When cementite (Fe3C) is calculated with optB88-vdW, the magnetization M is 1.36 μB/atom. In the lab, it shows a saturation moment per atom of 1.2 μB (cementite, 291 K, average per Fe atom at 18 C).
When YB6 in Pm-3m is calculated with r2SCAN+D4, the ΔH_f is -0.47 eV per atom.
When Cs3Sb2I9 in No. 164 is calculated with B3LYP, the mean atomic volume is 53.8 A^3/atom. Measurements on Cs3Sb2I9 (P-3m1) find a volume of 45.73 Å³/atom (diffraction).
When Ta2Tl4S11 in No. 2 (cell and ions relaxed in r2SCAN+rVV10) is calculated with r2SCANh, the theoretical smallest direct gap is 2.20 eV.
When ZrCa3Si2O9 in No. 14 is calculated with HSE06+D3, the ΔH_f is -3.34 eV per atom.
We ran OFR2 on LuNiSi3 in Cmmm and found that its speed of sound for longitudinal waves is 6.08 km s⁻¹, its transverse sound velocity is 3.61 km s⁻¹ and its Debye temperature θ_D is 476 K.
When pyrite-type RuS2 (r2SCAN-optimized structure) is calculated with LC-ωPBE, the theoretical smallest direct gap is 6.83 eV. In experiments on RuS2 (Pa-3), the smallest direct gap is 1.85 eV.
When L10 PtFe is calculated with DFT (r2SCAN), the lattice parameter a is 2.740 angstrom and the length of lattice vector c is 3.722 angstrom. Measurements on it find a = 2.722, c = 3.7 Å.